Benchmark for NaCrTe2 (P-3m1)

Lattice constant a
- calculated, GGA-PBEsol: 4.014 Å
- lab: 4.005 Å (powder X-ray diffraction)

Lattice constant c
- calculated, GGA-PBEsol: 7.276 Å
- lab: 7.449 Å (powder X-ray diffraction)

Net moment
- calculated, DFT-LDA: 0.75 μB/atom
- calculated, HISS: 0.75 μB/atom
- calculated, GGA-PBEsol: 0.75 μB/atom
- calculated, r²SCAN: 0 μB/atom
- calculated, MGGAC: 0.75 μB/atom
- calculated, HSE: 0.75 μB/atom
- calculated, GGA-PBE: 0.75 μB/atom
- calculated, PBEsol+U+SOC: 0.759 μB/atom
- lab: 0.65 μB (saturation moment per atom, single crystal, in a saturating field, 2 K, SQUID magnetometry)